[r2SCAN meta-GGA] gallium titanium oxide Ga₂Ti₂O₇ in #14: net spin moment = 0.00 μB/atom
[r2SCAN meta-GGA] CaCu9Sn4 in I4/mcm: net spin moment = 0.00 μB/atom
[r2SCAN meta-GGA] lanthanum tantalum nitride LaTa₂N₄ in #62: net spin moment = 0.00 μB/atom
[HSE06+D3] Cd2P2Se6 in R-3: net spin moment = 0.00 μB/atom
[r2SCAN meta-GGA] nickel palladium germanide NiPdGe in #129: net spin moment = 0.00 μB/atom
[r2SCAN+U] β-copper tetraborate: net spin moment = 0.00 μB/atom
[DFT (PBEsol)] inverse Heusler Fe2CoSi in F-43m: net spin moment = 1.22 μB/atom [measured: saturation moment per atom = 1.3 μB (polycrystal, 1.8 K, SQUID magnetometry)]
[r2SCAN meta-GGA] gold lead antimonide Au₂PbSb in #187: net spin moment = 0.00 μB/atom
[r2SCAN meta-GGA] intermetallic Tb₂Ni₂Zn in #71 (remark: 4f moments left out): net spin moment = 0.00 μB/atom
[r2SCAN meta-GGA] Tb5ZnS4 in I4/m (remark: 4f moments left out): net spin moment = 0.00 μB/atom
[r2SCAN+rVV10] scandium hafnium antimonide Sc₃Hf₂Sb₃ in #62: net spin moment = 0.00 μB/atom
[r2SCAN meta-GGA] strontium copper germanide Sr₃Cu₂Ge₃ in #62: net spin moment = 0.00 μB/atom
[r2SCAN meta-GGA] hafnium titanium nitride Hf₅TiN₆ in #12: net spin moment = 0.00 μB/atom
[r2SCAN meta-GGA] intermetallic Zr₃Tc₂Ag in #123: net spin moment = 0.00 μB/atom
[HSE06 hybrid DFT] La2S3 in Pnma: net spin moment = 0.00 μB/atom
[r2SCAN+rVV10] Hf3Se4 in I4132: net spin moment = 0.00 μB/atom
[r2SCAN meta-GGA] LiCaN in Pnma: net spin moment = 0.00 μB/atom
[r2SCAN meta-GGA] CGeMn₂Y in #63: net spin moment = 0.00 μB/atom
[r2SCAN+rVV10] Li3VO4 in Pmn21: net spin moment = 0.00 μB/atom
[r2SCAN+rVV10] intermetallic Eu₃In in #194: net spin moment = 5.53 μB/atom
[r2SCAN meta-GGA] cadmium thiogallate (CdGa₂S₄): net spin moment = 0.00 μB/atom
[r2SCAN meta-GGA] intermetallic Mg₂Ag₃Ga₃ in #47: net spin moment = 0.00 μB/atom
[HSE06 hybrid DFT] Ag₈Nb₄O₂₄SbTa₃ in #139: net spin moment = 0.00 μB/atom
[r2SCAN+D4] SeTe₂ in #156: net spin moment = 0.00 μB/atom
[r2SCAN meta-GGA] platinum indium antimonide Pt₂InSb in #187: net spin moment = 0.00 μB/atom
[r2SCAN meta-GGA] AsCu₃O₄ in #121: net spin moment = 0.00 μB/atom
[r2SCAN meta-GGA] double perovskite La₂LiO₆Ta: net spin moment = 0.00 μB/atom
[r2SCAN meta-GGA] calcium yttrium telluride CaY₂Te₄ in #10: net spin moment = 0.00 μB/atom
[r2SCAN+U] Cu₈Ir₈LiO₄₈Sr₁₅ in #1: net spin moment = 0.00 μB/atom
[r2SCAN+rVV10] BeSiAsP in I212121: net spin moment = 0.00 μB/atom
[r2SCAN meta-GGA] bismuth(III) arsenate in #141: net spin moment = 0.00 μB/atom
[HSE06 hybrid DFT] K2SiP2 in Ibam: net spin moment = 0.00 μB/atom